Calculated properties

PBEsol+U predicts that ilmenite-type MnNiO3 in R-3 (+0.8% (0001) biaxial strain) has a magnetic moment of 0.20 μB per atom. Experiment gives unstrained MnNiO3 (R-3) a saturation moment per atom of 0.088 μB (298 K, room temperature, not ground state). LAK predicts that IrMn in P4/mmm (+3% uniaxial strain along [110], other dimensions held) (remark: doubtful) has a magnetic moment of 1.58 μB per atom. PBEsol+U predicts that rutile chromium dioxide in P42/mnm (+1% [001] uniaxial strain) has a magnetic moment of 0.67 μB per atom. Experimentally, unstrained CrO2 (rutile, P42/mnm) has a saturation moment per atom of 0.667 μB. DFT-r2SCAN predicts that Bi2O5V in Cmc21 has a magnetic moment of 0.00 μB per atom. DFT-PBE gives NiSnV4 in P4/mcc a magnetic moment of 0.14 μB per atom. DFT-PBE gives GdVO4 in I41/amd (-2% biaxial strain in the (001) plane) a magnetic moment of 1.17 μB per atom. DFT-PBE predicts that NaMnBi in P4/nmm (+0.75% biaxial strain in the (110) plane) has a magnetic moment of 0.00 μB per atom. DFT-PBEsol gives AgAs2BaFe in F222 a magnetic moment of 0.00 μB per atom. DFT-r2SCAN gives Bi2O6PbRu in R32 (at 6 GPa) a magnetic moment of 0.20 μB per atom. DFT-PBEsol predicts that CoNiRu in P3m1 (remark: doubtful) has a magnetic moment of 0.54 μB per atom. DFT-PBEsol predicts that LaMnSi in P4/nmm has a magnetic moment of 0.59 μB per atom. Experimentally, LaMnSi (P4/nmm) has a saturation moment per atom of 0.08 μB (PbFCl type). DFT-r2SCAN predicts that Fe3O6Se in R3 has a magnetic moment of 0.44 μB per atom. DFT-PBE gives Mn3FePd3Ni in Imm2 (+3% uniaxial strain along [100]) (remark: not the ground state) a magnetic moment of 2.06 μB per atom. PBE+U gives BaFe3Mn4O12 in Im-3 a magnetic moment of 0.00 μB per atom. WC gives CoFe in P-6m2 (-0.5% (0001) biaxial strain) a magnetic moment of 1.96 μB per atom. As measured, CoFe (Pm-3m) has a net moment of 2.42 μB/atom (at room temperature, by vibrating sample magnetometry, on an annealed powder). DFT-PBEsol predicts that AuFe2Ga in P4/mmm (in the unit cell of Re2AuGa) has a magnetic moment of 1.24 μB per atom. RPBE predicts that MnTe (manganese telluride) in I-4m2 (at 3 GPa) has a magnetic moment of 0.00 μB per atom. DFT-PBEsol gives FeWN2 in P-6m2 (+0.75% shear strain between [11-20] and [0001]) a magnetic moment of 0.00 μB per atom. DFT-PBEsol gives Ca4FeO8Ta in Cmmm (in the unit cell of Sr4FeTaO8) a magnetic moment of 0.18 μB per atom. DFT-PBE predicts that L12 MnNi3 in Pm-3m has a magnetic moment of 1.15 μB per atom. Experiment gives it a saturation moment per atom of 1.02 μB (atomically ordered). DFT-r2SCAN predicts that AgTi3 in Pm-3m (under biaxial strain of +2% in the (001) plane, other dimensions fixed) has a magnetic moment of 0.00 μB per atom. PBE+U predicts that CrInO3 in Pna21 (FM) has a magnetic moment of 0.60 μB per atom. DFT-PBEsol predicts that a sheet of CrI3 (+1.5% biaxial strain in its plane) has a magnetic moment of 0.75 μB per atom. AM05 predicts that D03 GeMn3 (remark: doubtful) has a magnetic moment of 0.27 μB per atom. As measured, GeMn3 (D0_22, I4/mmm) has a saturation moment per atom of 0.23 μB (298 K, composition Mn3.4Ge).